Calculated properties

compound & symmetry & case & functional & remark & magnetic moment per atom [μ_B/atom] & measured \\
\hline
Na2MnSnS4 & I-4 & +1% biaxial strain in the (001) plane & PBE0 & - & 0.0 & - \\
RuNO$_{2}$F$_{6}$ & Cmmm, No. 65 & under an applied pressure of 4.5 GPa & r2SCAN+D3(BJ) & - & 0.3 & - \\
Ni$_{9}$FeV$_{2}$ & Immm, No. 71 & - & GGA-PBEsol & - & 0.3 & - \\
Ir$_{6}$CoFe$_{2}$ & P$\bar{3}$1m, No. 162 & - & GGA-PBEsol & - & 0.7 & - \\
CrIr3 & Pm-3m & - & GGA-PBEsol & - & 0.3 & - \\
GeCu$_{2}$O$_{4}$ & C2/c, No. 15 & [100] axis strained uniaxially by +1.2% & r²SCAN & - & 0.0 & - \\
SnMnBa & P4/nmm, No. 129 & - & optPBE-vdW & - & 0.0 & - \\
anti-ThCr2Si2-type BiEr$_{2}$O$_{2}$ & - & - & PBEsol+SOC & - & 1.1 & - \\
NiCoPt$_{2}$Ca$_{2}$P$_{4}$ & C222, No. 21 & - & r²SCAN & - & 0.2 & - \\
MnLiCl$_{6}$ & C2/m, No. 12 & fixed LiTcCl$_{6}$ cell & HSE & - & 0.2 & - \\
Co$_{3}$V$_{2}$ & I4/mmm, No. 139 & - & GGA-PBEsol & doubtful & 0.4 & - \\
MnKSe$_{2}$ & I$\bar{4}$m2, No. 119 & fixed KMnTe$_{2}$ cell & r²SCAN & doubtful: it relaxed to a cell whose proportions differ from the given one's by over 8% & 1.0 & - \\
MoNaCsCl$_{6}$ & P312, No. 149 & - & TASK & - & 0.2 & - \\
tetragonal Fe$_{2}$B & - & - & WC & - & 1.2 & saturation moment per atom 1.28 μB (Al2Cu type, bulk magnetic measurements) \\
CrGeS$_{2}$ & R$\bar{3}$m, No. 166 & fixed CrSnS$_{2}$ cell & r²SCAN & - & 0.7 & - \\
Co2AlSi & Fm-3m & - & GGA-PBEsol & - & 0.3 & - \\
Ni$_{10}$PtFe & C2/m, No. 12 & - & LDA & - & 0.8 & - \\
MoBaAsO$_{6}$ & P312, No. 149 & - & rMS-RPBEl & - & 0.1 & - \\
Sn$_{2}$MoSe$_{6}$ & C2/m, No. 12 & - & r2SCAN+rVV10+SOC & - & 0.2 & - \\
NdCd$_{2}$Mg & Fm$\bar{3}$m, No. 225 & - & HSE & doubtful: the run may have ended in a false, metastable or unconverged electronic or spin state & 1.0 & - \\
Al$_{2}$Rh$_{3}$Fe & P4/mmm, No. 123 & - & HSE & - & 0.8 & - \\
PtMn$_{3}$ & Pm$\bar{3}$m, No. 221 & (110) plane strained biaxially by +3%, remaining dimensions unchanged & PBEsol+SOC & doubtful & 0.5 & - \\
ZnCoCa$_{2}$O$_{2}$Se$_{2}$ & P3m1, No. 156 & - & GGA-PBEsol & not the ground state & 0.3 & - \\
IrBaAsO$_{6}$ & P312, No. 149 & - & SOGGA & - & 0.2 & - \\
RuMo & Pm$\bar{3}$m, No. 221 & - & vdW-DF-cx & - & 0.0 & - \\
Ni$_{5}$Ir & Cmmm, No. 65 & biaxially strained by -0.75% in the (010) plane & BEEF-vdW & - & 0.6 & - \\
ilmenite-type TiNiO$_{3}$ & - & [1$\bar{1}$00] axis strained uniaxially by +1.5% & LDA & not the ground state & 0.4 & unstrained TiNiO3 (R-3): saturation moment per atom 0.446 μB (in a saturating field, 1.5 K, pulsed-field magnetisation) \\
FeGaLa$_{2}$O$_{6}$ & R$\bar{3}$, No. 148 & - & PBEsol+SOC & not the ground state & 0.5 & - \\
L12 AlNi$_{3}$ & - & biaxially strained by -0.8% in the (001) plane & GGA-PBEsol & - & 0.2 & unstrained AlNi3 (L12, Pm-3m): saturation moment per atom 0.0575 μB \\
InFe & P4/mmm, No. 123 & - & LDA & - & 0.9 & - \\
HfV2S3Se3 & P3m1 & on the lattice of HfSn2S3Se3 & r2SCAN+rVV10 & - & 0.2 & - \\
Ir$_{5}$Fe & Cmmm, No. 65 & - & LDA & - & 0.0 & - \\